PBEsol run on hexagonal close-packed Zn, +0.75% biaxial strain in the (11-20) plane finished: lattice constant a = 2.622 Å, lattice constant c = 4.807 Å, density = 7.625 g/cm³, mean distance to the nearest neighbour = 2.602 Å, shortest distance from Zn to its first shell of neighbours = 2.602 Å, longest distance from Zn to its first shell of neighbours = 2.844 Å; vs experimental value: unstrained Zn (hcp, P63/mmc): density = 7133 kg/m³ (298 K); unstrained Zn (hexagonal, P63/mmc): a = 2.66, c = 4.94 Å
LDA run on intermetallic ZnInAl (P4mm, no. 99) finished: density of states within about 0.2 eV of the Fermi level = 0.351 states/eV per atom
LDA run on CsCl-type ZnAg finished: elastic constant C44 = 81.81 GPa, Poisson's ratio (Hill average) = 0.407; vs experimental value: C44 = 54.8 GPa (ultrasonic pulse-echo data of Matsuo 1980)
PBEsol run on Ag2MgHgAs2S6 (P1) finished: hole mass (harmonic mean over directions) = 0.877 m_e
Stillinger-Weber (force field) run on ordered Cd0.5Hg0.5Se (P3m1, no. 156), on the lattice of CdHgS2 finished: shear modulus (Hill average) = 26.37 GPa, Young's modulus (Hill average) = 70.51 GPa, elastic constant C11 = 109.2 GPa, elastic constant C12 = 55.14 GPa, elastic constant C13 = 51.55 GPa, elastic constant C33 = 113.3 GPa
PBEsol run on lithium gallium germanide (LiGaGe) (P63mc, no. 186), -2% biaxial strain in the (0001) plane finished: volume = 16.7 Å³/atom; vs experimental value: unstrained LiGaGe (P63mc): volume = 17.07 Å³/atom (diffraction)
PBEsol run on Cu2ZnSnS4 (I-42m), +1.6% uniaxial strain along [001] finished: volume = 19.6 Å³/atom; vs experimental value: unstrained Cu2ZnSnS4 (I-4): volume = 20.02 Å³/atom (293 K, diffraction)
PBEsol0 run on ordered W0.5Mo0.5Se2 (P-6m2, no. 187), -0.8% biaxial strain in the (0001) plane finished: computed band gap = 2.06 eV; vs experimental value: W0.5Mo0.5Se2 (monolayer, P63/mmc): optical gap = 1.63 eV (monolayer, 12 K, photoluminescence)
PBE run on tantalum niobium chromium nitride (Ta2NbCrN4) (P3m1, no. 156), -2.25% biaxial strain in the (11-20) plane, other dimensions held finished: net magnetic moment = 0.14 μB/atom
PBEsol run on intermetallic CoNi4Cu5 (P-6m2, no. 187), -2.25% biaxial strain in the (0001) plane (remark: doubtful) finished: density of states within about 0.2 eV of the Fermi level = 1.077 states/eV per atom, energy relative to the unstrained cell = 18.00 meV/atom, mean in-plane stress, positive in tension = -11.45 GPa
r2SCAN run on NaAlGe (F-43m) finished: lowest optical phonon at the zone centre (negative if imaginary) = 244.3 cm⁻¹
SevenNet-0 (machine-learned potential) run on molybdenum chromium nitride (Mo5CrN6) (C2/m, no. 12) finished: volume = 10.0 Å³/atom
HSE06@PBE run on HfSSe, two-dimensional crystal, +0.8% biaxial strain in its plane finished: computed smallest direct gap = 2.625 eV
PET-MAD-S 1.6 (machine-learned potential) run on Pb2Hg3Se5 (I-4m2) finished: volume = 33.4 Å³/atom
CHGNet 0.3.0 (machine-learned potential) run on lonsdaleite Si, -1.2% uniaxial strain along [1-100] (remark: without LO-TO splitting) finished: highest zone-center phonon frequency = 402 cm-1; vs experimental value: unstrained Si (4-layer polytype, P63/mmc): highest zone-centre phonon = 516 cm⁻¹ (powder, Raman at room temperature)
GFN1-xTB (tight binding) run on cobalt nickel silicide (CoNiSi2) (Pmc21, no. 26) finished: volume = 13.0 Å³/atom
PBEsol run on lanthanum yttrium aluminum oxide (LaYAl2O6) (P4/mmm, no. 123), at 20 GPa (remark: doubtful) finished: hole mass (harmonic mean over directions) = 0.810 m_e
vdW-DF-cx run on Mo3TiCN3 (P3m1, no. 156), -0.8% biaxial strain in the (0001) plane finished: volume = 9.8 Å³/atom
PBE run on Al3PAs2 (Imm2, no. 44) finished: lattice constant a = 4.004 Å, lattice constant b = 12.01 Å, lattice constant c = 5.656 Å, density = 3.198 g/cm³, mean distance to the nearest neighbour = 2.421 Å, shortest distance from P to its first shell of neighbours = 2.391 Å
PBE+D3(BJ) run on 2H-NbS2 (P63/mmc, no. 194), on the lattice of NbSe2 finished: resistivity times mean free path, ρλ (along c) = 49.78 10⁻¹⁶ Ω m²
PET-OMat-S (machine-learned potential) run on zirconium tungsten carbide (ZrWC2) (P-6m2, no. 187), -2% biaxial strain in the (0001) plane (remark: without LO-TO splitting) finished: highest zone-center phonon frequency = 739 cm-1
MACE-MPA-0 (machine-learned potential) run on cinnabar-type HgTe finished: lowest optical phonon at the zone centre (negative if imaginary) = 23.58 cm⁻¹
PET-MAD-S 1.6 (machine-learned potential) run on BAlAsSb (P3m1, no. 156) finished: bulk modulus = 68 GPa
PBE run on Hg2PF (R3m, no. 160), at 4.5 GPa finished: volume = 19.0 Å³/atom